Calculated properties

At the PET-MAD-S 1.6 (machine-learned potential) level, MoWSe6 (molybdenum tungsten selenide) (P4mm) shows a lowest optical-branch frequency at the BZ center (negative for an imaginary mode) of -35.57 cm⁻¹.
According to DFT-PBE, layered hexagonal AlN (P63/mmc) (-1.2% uniaxial strain along [0001]) (remark: doubtful) has a static dielectric constant ε0 of 18.4. Experiment gives AlN (phase not stated) a static permittivity of 9 (gate dielectric).
At the DFT-PBEsol level, Ge3Si4Sn (Pmm2) shows a cell volume per atom of 23.1 Å^3/atom.
According to AM05, intermetallic WPb2 (P6222) has a DOS near EF (about ±0.2 eV) of 0.705 states/eV per atom.
According to DFT-r2SCAN, InN3SiZn (Cc) (+2.4% biaxial strain in the (001) plane) has a cell volume per atom of 12.2 Å^3/atom.
According to PET-OMat-S (machine-learned potential), AsCNbTi (R3m) has a c44 of 88.75 GPa, a Voigt-Reuss-Hill Poisson ratio ν_VRH of 0.311, a longitudinal sound velocity vl (polycrystalline) of 6.450 km/s, a polycrystalline transverse sound velocity of 3.379 km/s and a Debye temperature (elastic) of 465.3 K.
At the TPSS level, Nb2MoReS8 (niobium molybdenum rhenium sulfide) (Pmm2) (+1.6% uniaxial strain along [100], other dimensions held) shows a calculated band-gap energy of 0.00 eV.
At the rev-vdW-DF2 level, GaN (gallium nitride) (P63/mmc) (remark: doubtful: the result may have an error that comes from the set-up or the analysis) shows a c11 of 336.1 GPa and a c12 of 215.6 GPa.
According to DFT-PBE, TlFeO3 (thallium iron oxide) (R-3c) (-2% biaxial strain in the (10-10) plane) has a magnetic moment per atom of 0.59 μ_B/atom.
According to AM05+U, shandite (Ni3Pb2S2) (-1% biaxial strain in the (0001) plane) has a calculated band-gap energy of 0.00 eV.
According to HSE06@PBE, a two-dimensional crystal of GeSSe (on the lattice of SnSSe) (remark: doubtful) has an E_vac − E_VBM of 6.71 eV.
According to GFN1-xTB (tight binding), 4H-Ge (+1.5% biaxial strain in the (0001) plane) has an energy difference ΔE with respect to the unstrained lattice of 4.594 meV per atom and a mean in-plane normal stress in the tension-positive convention of 1.938 GPa.
According to HSE06@PBE, In4GaAlP6 (indium gallium aluminum phosphide) (P3m1) has a calculated lowest direct band-gap energy E_dir of 1.442 eV.
According to rev-vdW-DF2, rutile O2V (-1.2% biaxial strain in the (001) plane) has a DOS near EF (about ±0.2 eV) of 0.527 states/eV per atom, a near-EF spin polarization of 93.93 % and a largest atomic spin magnetic moment of 1.027 μB.
According to GFN1-xTB (tight binding), AlB3N4 (Pmm2) (at 0.5 GPa) (remark: doubtful: it relaxed to a cell whose proportions differ from the given one's by over 8%) has a cell volume per atom of 10.9 Å^3/atom.
According to DFT-PBEsol, NaInTe2 (sodium indium telluride) (I4/mcm) has a hole effective mass (harmonic mean over directions) of 0.461 m₀.
According to r2SCAN+rVV10, MnFePd3Ni3 (Pmmm) (+2.4% uniaxial strain along [010]) has a DOS near EF (about ±0.2 eV) of 0.485 states/eV per atom, a near-EF spin polarization of -43.49 % and a largest atomic spin magnetic moment of 4.005 μB.
At the DFT-PBE level, Li6S8SiW (P-42m) shows a cell volume per atom of 27.3 Å^3/atom.
According to DFT-PBEsol, pyrochlore Cd2O7Sb2 has an E_f of -1.44 eV atom⁻¹.
At the LAK level, As2B5Sb3 (Imm2) shows a hole effective mass (harmonic mean over directions) of 0.230 m₀.
At the RPBE+SOC level, nickeline (AsNi) (-2.4% biaxial strain in the (0001) plane) shows a DOS near EF (about ±0.2 eV) of 0.529 states/eV per atom.
At the DFT-r2SCAN level, ScCu2InO4 (P-3m1) (+3% biaxial strain in the (0001) plane, other dimensions held) shows a mean nearest-neighbor separation of 1.934 Å, a minimum first-shell coordination distance d_min of Cu of 1.840 Å and a maximum distance from Cu to its first-shell neighbors of 1.858 Å.
According to DFT-PBE, rhombohedral Al4C3 (R-3m) (+3.6% biaxial strain in the (11-20) plane) has a cell volume per atom of 12.3 Å^3/atom. Experimentally, unstrained Al4C3 (R-3m) has a volume of 11.42 Å³/atom (diffraction).
At the PET-OMat-S (machine-learned potential) level, intermetallic Ga2Cu (Fm-3m) shows an E_f of -0.09 eV atom⁻¹.